Calculated properties

Crystal	Symmetry	observed	Method	Result
ZnAs	Pbca	-	DFT (r2SCAN)	net magnetization 0.00 μ_B/atom
TlTaO$_3$	#148	-	hybrid DFT (HSE06)	calculated E$_{gap}$ 3.85 eV
Gd$_2$CuTiO$_6$	#14	-	r²SCAN+U	mass density 7.47 g/cm^3; energy relative to the most stable decomposition products 32 meV/atom
Tl3AsSe3	P213	Tl3AsSe3 (R3m): volume = 28.50 Å³/atom (diffraction)	r²SCAN+rVV10	average volume per atom 29.1 Å3/atom